{"formula": "rhombohedral LiAgSbNi₃O₈", "sg": "R3m, no. 160", "xc": "DFT-PBE", "magnetic moment [μB per atom]": 0.21}
{"formula": "PbGe", "sg": "F-43m", "xc": "DFT-PBE", "N(E) within ~0.2 eV of E_F [states/eV per atom]": 0.166, "average v_F [10⁵ m/s]": 8.121}
{"formula": "LaOCl", "sg": "P4/nmm", "case": "on the lattice of YOCl", "experiment": "LaOCl (P4/nmm): static permittivity = 10.8 (nanostructure, along c)", "xc": "DFT-PBEsol", "static relative permittivity": 11.2}
{"formula": "cubic gallium(III) arsenide (GaAs)", "sg": "Fm3̄m, no. 225", "case": "on the lattice of InAs", "xc": "PBE+D3(BJ)", "N(E) within ~0.2 eV of E_F [states/eV per atom]": 0.690, "average v_F [10⁵ m/s]": 8.509}
{"formula": "cubic ReCa₂LiO₆", "sg": "Fm3̄m, no. 225", "xc": "DFT-r2SCAN", "formation energy per atom [eV per atom]": -2.47}
{"formula": "trigonal ordered Sn₀.₁₂₅Si₀.₈₇₅C", "sg": "P3m1, no. 156", "case": "+2.4% biaxial strain in the (0001) plane", "xc": "GFN1-xTB (tight binding)", "CBM effective mass [m_0]": 0.68}
{"formula": "tetragonal AlGaIn₂N₄", "sg": "I4̄, no. 82", "case": "+1.5% biaxial strain in the (001) plane", "xc": "DFT-PBEsol", "elastic strain energy [meV/atom]": 3.238, "average in-plane stress (σ_xx + σ_yy)/2 (tensile > 0) [GPa]": 2.696}
{"formula": "orthorhombic Ga₂InN₃", "sg": "Cmc2₁, no. 36", "xc": "GFN1-xTB (tight binding)", "volume per atom [Å^3/atom]": 14.2}
{"formula": "monoclinic Bi₃SbSeTe₅", "sg": "Cm, no. 8", "xc": "PBE+D3(BJ)", "cell length a [Å]": 20.13, "unit-cell edge length b [Å]": 4.312, "c lattice constant [Å]": 7.479, "ρ [g/cc]": 7.549, "average nearest-neighbor distance [Å]": 3.015, "cell angle beta (conventional cell) [degrees]": 96.81}
{"formula": "rhombohedral In₂NP", "sg": "R3m, no. 160", "xc": "MACE-MPA-0+D3(BJ) (machine-learned potential)", "formation energy per atom [eV per atom]": 0.03}
{"formula": "orthorhombic Hg₄MgSSe₄", "sg": "Imm2, no. 44", "xc": "DFT-PBEsol", "ρ [g/cc]": 7.058, "average nearest-neighbor distance [Å]": 2.600, "cell length a [Å]": 4.295, "unit-cell edge length b [Å]": 4.301, "c lattice constant [Å]": 29.92, "mean distance d_avg of the 4 nearest atoms from the Hg site [Å]": 2.645}
{"formula": "Fe3TeO6", "sg": "R-3", "xc": "CHGNet 0.3.0 (machine-learned potential)", "remark": "not the ground state; doubtful: it relaxed to a cell whose proportions differ from the given one's by over 8%; without LO-TO splitting", "highest Γ-point phonon frequency [cm-1]": 580}